r²SCAN+rVV10 predicts that As3Ge4Ir(011) (P1, no. 1) (remark: may be polar) has a surface energy of 1.27 J/m². r²SCAN+rVV10 predicts that C8CsTe (P-1, no. 2) has a bulk modulus of 69 GPa. r²SCAN predicts that LaS6Ti2Y (P2_1/m, no. 11) has a largest atomic moment of 0.75 μB, a magnetisation of 0.00 T and a lead of parallel spins over the best other order of -12 meV per magnetic atom. HSE06 gives O30UW9 (P2/c, no. 13) a density of 7.04 g/cm³ and an energy above competing phases of 38 meV/atom. r²SCAN+rVV10 gives PbZnH6F12 (R-3) a volume of 11.8 Å³ per atom. r²SCAN predicts that Zr6CN (P-31c) has a formation energy of -0.74 eV per atom. r²SCAN+rVV10 predicts that the (001) surface of In2SbSe2 (C2/m) has a surface energy of 0.49 J/m². HSE06 gives BaN2Si (Cmce, no. 64) a calculated least direct gap of 4.28 eV. When it is measured, the band gap is 4.1 eV (powder, diffuse reflectance). r²SCAN predicts that Ag8CrF48V7 (C2/m, no. 12) has a formation energy of -2.50 eV per atom. HSE06+D3 gives S4Sn3 (P2_1/c, no. 14) a formation energy of -0.40 eV per atom. r²SCAN+rVV10 predicts that FeSiTi (P-62m, no. 189) has a formation energy of -0.66 eV per atom. r²SCAN, against HSE06's band edges predicts that a H interstitial defect (H(i)) in As3BGa2 (Cmc2_1, no. 36) has a defect's donor level, below the conduction-band bottom of 1.17 eV, a defect's acceptor level, above the valence-band top of 0.34 eV, a defect's deepest level, from the nearer band edge of 0.34 eV and a formation energy of interstitial H⁺ at the valence-band top of 1.77 eV. r²SCAN+D4 gives Hf5Te2 (I4/mmm, no. 139) a volume of 24.5 Å³ per atom. r²SCAN predicts that the (3-1-24) surface of Rb7Er6IrS14 (R-3) has a surface energy of 0.40 J/m². r²SCAN predicts that CoTi2 (I4/mmm, no. 139) has a largest atomic moment of 1.27 μB, a magnetisation of 0.15 T, a size of the spin polarisation at Fermi level of 5 % and a lead of parallel spins over the best other order of 25 meV per magnetic atom. r²SCAN gives Ga2Ni3Zn(10-10) (P6/mmm, no. 191) (NM calculation) a surface energy of 1.62 J/m². GGA-PBEsol predicts that AuHfIn (F-43m, no. 216) has a bulk modulus of 126 GPa. HSE06 predicts that Cd3N4W (Pmn2_1, no. 31) has a formation energy of 0.04 eV per atom. HSE06 predicts that Al5As5Be2Te5Zn3 (P222_1, no. 17) has a calculated band gap of 2.19 eV. r²SCAN+rVV10 gives AsCuIInO3 (P-1, no. 2) a bulk modulus of 33 GPa. r²SCAN predicts that FeNi3 (C2/m, no. 12) has a magnetic moment of 1.30 μB per atom. Experimentally, FeNi3 (Pm-3m) has a saturation moment per atom of 1.183 μB (magnetic induction). r²SCAN with the RPA's correction gives a neutral missing Pt atom (VPt) in Au3BaPt2 (P6/mmm, no. 191) an energy of a vacancy of Pt with the RPA's correction of 0.44 eV. r²SCAN+D4 predicts that BiI7Te7Y6 (R32, no. 155) has a density of 4.89 g/cm³ and an energy above competing phases of 57 meV/atom. r²SCAN gives Al30GeMnO48 (P1, no. 1) a formation energy of -3.11 eV per atom. r²SCAN predicts that C2K2Pt (P-3m1, no. 164) has a density of 4.16 g/cm³, an energy above competing phases of -56 meV/atom and a cohesive energy of 4.70 eV/atom. the study of doping limits (r²SCAN, against HSE06's band edges) gives CuHfKSe3 (Cmcm, no. 63) a p-type doping limit above the valence-band top of -0.72 eV and a n-type doping limit below the conduction-band bottom of 0.18 eV. r²SCAN+rVV10 gives HNb18Sb11Te31 (Cm, no. 8) (NM calculation) a formation energy of -0.47 eV per atom. r²SCAN predicts that Au8Ge7P9 (Pc) has a magnetic moment of 0.00 μB per atom. r²SCAN, of the electrons alone, at long wavelengths predicts that pyrochlore Ce2La2O7 has a refractive index of 2.234 and a birefringence of 0.000. r²SCAN+rVV10 gives AlB2-type B2Mg(0001) (P6/mmm, no. 191) a work function of 3.68 eV. r²SCAN+rVV10 predicts that AlIn2Li3S10Zn4 (P1, no. 1) has a shear modulus of 25 GPa and a Young's modulus of 65 GPa. r²SCAN gives Ti5Pt2B8 (Pmmm) a volume of 9.9 Å³ per atom.